## Sn2CdMgAs4 (space group #82)
r²SCAN results
atomic volume: 28 Å^3/atom

## InErTe2 (space group #166)
r2SCAN+rVV10 results
atomic volume: 33 Å^3/atom

## InMg2AgTe4 (space group #121)
r2SCAN+rVV10 results
density: 4.83 g/cc
decomposition energy (negative if stable): 9 meV per atom
cohesive energy (E_coh): 3.09 eV atom⁻¹

## AgCs2F4 (space group #64)
HSE06 results
computed Eg: 2.4 eV
observed: AgCs2F4 (phase not stated): optical gap = 2.2 eV (charge-transfer absorption, optical absorption)

## BeCd4S5 (space group #82)
derived from a search for surface states (r2SCAN) results
remark: may differ on a face or cut of like energy
fraction of the bulk semilocal band gap retained at the surface: 99 %

## CdHgTeSe (space group #9)
HSE06 results
computed Eg: 0.7 eV

## Co7Fe9 (space group #221)
r2SCAN+rVV10 results
atomic volume: 11 Å^3/atom

## Tl3Mg3Sc2 (space group #123)
r²SCAN results
computed Eg: 0.0 eV

## SnNb4C3 (space group #194)
r²SCAN results
K0: 222 GPa

## Ho5PbTe5 (space group #12), elements: metals
r2SCANh results
lowest E_f (antisite pair): 0.90 eV

## SbTeI (space group #156)
r2SCAN+D4 results
E_f: -0.3 eV atom⁻¹
observed: SbTeI (C2/m): formation enthalpy = -55.9 kJ/mol (at 298 K, by electromotive force measurements)

## PbSb2O6 (space group #162), wavelength: 254
HSE06 with independent particles, at long wavelengths results
HSE06 independent-particle refractive index in the long-wavelength limit: 1.94
long-wavelength birefringence in the independent-particle approximation with HSE06 bands: 0.007
observed: refractive index = 1.92 (at 589 nm, along c, immersion in Cargille liquids)

## AlTc2Zr3 (space group #123)
r²SCAN results
remark: 40% if the elements aren't told apart
percentage area of the main crystallographic form in the equilibrium habit: 22 %

## (0001)-oriented TiC2O6 surface (space group #148)
r2SCAN+rVV10 results
ionization potential (IP): 8.0 eV

## CrB-type ScSi, no spin
r²SCAN results
density: 3.35 g/cc
cohesive energy (E_coh): 5.22 eV atom⁻¹
electronic density of states at the Fermi level N(EF): 0.486 per eV per atom
observed: ScSi (CrB type, Cmcm): density = 3.36 g/cm³

## Ni5Fe (space group #12)
r²SCAN results
atomic volume: 11 Å^3/atom

## trirutile MgBi2O6
r²SCAN results
electronic contribution to the dielectric constant from r2SCAN: 5.68

## Ba3Si4P6 (space group #11)
HSE06 results
computed Eg: 1.1 eV

## Tc5Si3 (space group I4/mcm), (101) surface
r²SCAN results
surface energy σ: 2.1 J m⁻²

## Au2TiAl (space group Fm-3m), (110) surface
r²SCAN results
adsorption energy E_ads of H at the r2SCAN level: -0.37 eV
OH adsorption energy (r2SCAN): -1.643 eV
E_ads(H) − E_ads(OH) (r²SCAN): 1.27 eV

## BiZrY (space group #139), compare: mixture
PBEsol results
PBEsol band gap: 0.00 eV

## Heusler Ni2HfAl (space group Fm-3m), (331) surface, no spin
PBEsol results
surface energy σ: 2.2 J m⁻²

## RuGe2 (space group #12)
PBEsol results
modulus of rigidity: 100 GPa
Young modulus: 248 GPa

## WNb2Se2S4 (space group #8)
r2SCAN+D4 results
modulus of rigidity: 30 GPa
Young modulus: 75 GPa

## Co (space group #225), no spin
r2SCAN+rVV10 results
computed Eg: 0.0 eV
observed: Co (A1, Fm-3m): band gap = 0 eV (metallic, no gap)

## LuAlO3 (space group Pnma), (100) surface
band alignment in G0W0 (on r2SCAN's bands) results
remark: about 0.6 eV less on a face of like energy
IP (G0W0): 8.68 eV
one-shot GW electron affinity at the most stable facet: -0.17 eV

## C5N6 (space group #154)
r2SCAN, with faces that a learned potential relaxed and DFT didn't results
E_f (5 nm NP, from slabs relaxed by MLIP, not DFT): 0.566 eV atom⁻¹

## PdSn (space group Pnma), (101) surface
r²SCAN results
remark: on (101), next to Pd and Sn
r2SCAN dissociative adsorption energy of H2 (adjacent fragments): 0.24 eV

## SnBaTeO6 (space group #149)
r²SCAN results
lowest E_f (antisite pair): 1.19 eV

## AgNiC4N4 (space group #63)
r2SCAN+rVV10 results
E_f: 0.5 eV atom⁻¹

## HfTeSe4 (space group Cmc21), (010) surface
r2SCAN+rVV10 results
IE (semilocal DFT): 5.11 eV
semi-local DFT electron affinity (EA): 4.60 eV

## BeHfB4 (space group #65)
r2SCAN+rVV10 results
atomic volume: 8 Å^3/atom